LiMg$_{3}$Cu$_{4}$Sb$_{4}$ (space group P$\bar{4}$3m) by r²SCAN -> net moment 0.00 μB per atom
TlCu$_{2}$TaS$_{4}$ (space group Ama2) by r²SCAN -> volume 23.5 Å³ per atom [measured: volume = 23.07 Å³/atom (diffraction)]
AlSiTe$_{3}$ (space group P$\bar{3}$1m) by r²SCAN+D4 -> energy of formation -0.33 eV per atom
Al2AsP (space group P3m1) by the study of doping limits (r²SCAN, against HSE06's band edges) -> p-type doping limit above the valence-band top -0.53 eV, n-type doping limit below the conduction-band bottom -0.34 eV, higher doping limit -0.34 eV
Sr$_{2}$RuO$_{5}$ (space group Pnma) by r²SCAN -> shear modulus 50 GPa, Young's modulus 129 GPa
Hf$_{12}$N$_{13}$(0001) slab (space group P31m) by r²SCAN -> surface energy 2.33 J/m²
Sm$_{2}$Pt$_{2}$In (space group P4/mbm) by r²SCAN -> shear modulus 37 GPa, Young's modulus 98 GPa
NaPtAsS$_{2}$ (space group Pca2$_{1}$) by r²SCAN -> density-of-states mass of the electrons 1.19 mₑ, density-of-states mass of the holes 4.96 mₑ, mean hole mass in r2SCAN 3.29 mₑ, electrons' least distance to the next band, among the states near their edge 0.28 eV, electron mass in the lightest direction 0.34 mₑ, electron mass in the heaviest direction 0.90 mₑ